compound  space group  case  theory  remark  result  lab value
AlTaCSi  R3m, No. 160  -  PET-OMAD-S (machine-learned potential)  -  wavenumber of the lowest-lying optical phonon at the Brillouin zone centre (negative if imaginary) 157.9 1/cm  -
CrMn₂Se₃  C2/m, No. 12  -  MACE-MPA-0 (machine-learned potential)  without LO-TO splitting  ω_max(Γ) 189 1/cm  -
InVCSn  P3m1, No. 156  at a pressure of 1.5 GPa  DFT-PBE  -  electronic density of states near the Fermi level (within about 0.2 eV) 0.614 states/eV per atom; spin polarisation near the Fermi level 31.97 %; maximum site-projected spin moment 0.302 μB  -
TaTiRu₂Rh₂Co₂  Pmmm, No. 47  -  DFT-PBEsol  -  electronic density of states near the Fermi level (within about 0.2 eV) 1.042 states/eV per atom  -
In2AlSb3  Imm2  -  HSE06@PBE  -  calculated Eg^dir 0.880 eV  -
CdI2-type tin(IV) selenide  -  uniaxially strained by +1.5% along [11-20], zero transverse strain  GW (G0W0@PBE)  -  calculated band gap 0.71 eV  unstrained SnSe2 (CdI2 type (C6), P-3m1): band gap = 1.0 eV (indirect)
ordered Hf₀.₅Ti₀.₅S₃  -  nanosheet, -2% equibiaxial in-plane strain  hybrid DFT (HSE06)  doubtful  ionization potential (IP) 6.07 eV  -
ordered Cd₃P₀.₅As₁.₅  R-3m, No. 166  -  DFT-PBE  -  average volume per atom 26.6 Å3/atom  -
Cu₂ZnSnO₄  P-3m1, No. 164  (0001) plane strained biaxially by -0.5%  DFT-PBEsol  -  a-axis length 3.217 Å; cell length c 11.52 Å; theoretical density 6.034 g/cm^3; mean distance to the closest neighbouring atom 1.894 Å; smallest first-neighbour distance of zinc 2.102 Å; first-shell Zn bond distance (max.) 2.102 Å  -
ScTiN2  Pmmn  -1% uniaxial strain along [010]  DFT (LDA)  -  electronic density of states near the Fermi level (within about 0.2 eV) 0.296 states/eV per atom  -
Ti₈CN₃  P2/m, No. 10  uniaxially strained by +3% along [010]  PET-MAD-S 1.6 (machine-learned potential)  -  average volume per atom 12.7 Å3/atom  -
ordered In₀.₂₅Ga₀.₃₇₅Al₀.₃₇₅N  Pm, No. 6  -  PET-OMat-S (machine-learned potential)  -  shear modulus (VRH average) 91.95 GPa; Young's modulus E in the Hill approximation 231.3 GPa; VRH Poisson's ratio 0.258; hardness (Vickers, empirical estimate) 13.88 GPa; aggregate compressional wave velocity VP 7.280 km s⁻¹; transverse elastic wave velocity in the polycrystal 4.160 km s⁻¹  -
PbCaTa₂O₆  I-42m, No. 121  -  DFT-PBE  -  theoretical density 8.883 g/cm^3; mean distance to the closest neighbouring atom 2.158 Å; a-axis length 5.683 Å; cell length c 8.163 Å; ⟨d⟩ from the Pb site to its 12 NNs 2.867 Å  -
AlSb (aluminium antimonide)  -  nanosheet  DFT (r2SCAN)  -  wavenumber of the lowest-lying optical phonon at the Brillouin zone centre (negative if imaginary) 58.28 1/cm  -
ordered CuSe₀.₅Te₀.₅  P-6m2, No. 187  -  optB88-vdW  -  heat of formation -0.01 eV/atom  -
ordered RbCuCl₁.₅Br₁.₅  Cm, No. 8  -  PET-OMat-S (machine-learned potential)  -  average volume per atom 29.2 Å3/atom  -
ZrTiSn2  Pmn21  -0.75% biaxial strain in the (010) plane  DFT (r2SCAN)  -  electronic density of states near the Fermi level (within about 0.2 eV) 0.367 states/eV per atom; strain-induced change in total energy 0.884 meV atom⁻¹; half-trace of the in-plane stress tensor (compression negative) -0.929 GPa  -
LaEuO₃  P3m1, No. 156  -  DFT-PBEsol  -  K0 124 GPa  -
CoCuIn₂  P-6m2, No. 187  at a pressure of 9 GPa  revPBE  -  electronic density of states near the Fermi level (within about 0.2 eV) 0.652 states/eV per atom; spin polarisation near the Fermi level -27.06 %; maximum site-projected spin moment 0.733 μB  -
SrNi₂ZrO₆  P4/mmm, No. 123  at a pressure of 12 GPa  DFT-PBEsol  -  average volume per atom 9.7 Å3/atom  -
ordered InGa₀.₅Al₀.₅O₃  R3, No. 146  (0001) plane strained biaxially by +0.8%  WC  doubtful  orientationally averaged effective hole mass (harmonic average) 2.078 m₀  -
ReRu  P3m1, No. 156  (0001) plane strained biaxially by -3%  DFT-PBEsol  -  electronic density of states near the Fermi level (within about 0.2 eV) 0.744 states/eV per atom; strain-induced change in total energy 67.79 meV atom⁻¹; half-trace of the in-plane stress tensor (compression negative) -27.80 GPa  -
ordered Hf₀.₅Zr₀.₅O₂  P-4m2, No. 115  shear strain of +3.38% between the [110] and [001] directions  AM05  doubtful  orientationally averaged effective hole mass (harmonic average) 1.221 m₀  -
B₆P (boron subphosphide)  R-3m, No. 166  (10-10) plane strained biaxially by +1%  DFT-PBEsol  -  low-frequency dielectric constant 7.9  -
Sc2Ge3Te6  R3m  +1% biaxial strain in the (0001) plane  rev-vdW-DF2  -  average volume per atom 28.7 Å3/atom  -
ZrSSe  P2/m, No. 10  -  PBE+D3(BJ)  doubtful  average volume per atom 23.2 Å3/atom  -
In₃Cu₅O₄  Pm, No. 6  at a pressure of 6 GPa  DFT-PBEsol  -  electronic density of states near the Fermi level (within about 0.4 eV) 0.205 states/eV per atom  -
ZrMoO₅  Pm, No. 6  (010) plane strained biaxially by +0.5%  DFT-PBE  -  a-axis length 3.994 Å; cell length b 3.792 Å; cell length c 6.625 Å; theoretical density 4.470 g/cm^3; mean distance to the closest neighbouring atom 1.892 Å; smallest first-neighbour distance of molybdenum 1.774 Å  -
Hf2W2N5  C2/m  +4.5% biaxial strain in the (001) plane  optB88-vdW  -  electronic density of states near the Fermi level (within about 0.2 eV) 0.253 states/eV per atom  -
B2 CoFe  Pm-3m  -  DFT (LDA)  -  net spin moment 2.16 μB per atom  saturation moment per atom = 2.42 μB (magnetization)
SnPtS₄  P-3m1, No. 164  (0001) plane strained biaxially by +2%  PBE+D3(BJ)  -  strain perpendicular to the (0001) plane -3.086 %  -
Mg₂CdCaSe₄  Cm, No. 8  biaxially strained by +3% in the (001) plane, cell otherwise fixed  DFT (r2SCAN)  -  electron effective mass 0.21 m₀  -